Computed values

crystal & space group & system & method & calculated bandgap [eV] & experiment \\
\hline
Hf2V3Rh & R-3m & +1% biaxial strain in the (0001) plane, other dimensions held & OFR2 & 0.00 & - \\
Cu4STe3 & P4mm, tetragonal & at the lattice parameters of Fe4STe3 & DFT (LDA) & 0.00 & - \\
TaSe2 & P-6m2 & +3% biaxial strain in the (0001) plane & r2SCAN+D3(BJ) & 0.00 & unstrained TaSe2 (P63/mmc): band gap 0 eV (a metal, no gap) \\
SrHOF & P63mc, hexagonal & - & revM06 & 8.06 & - \\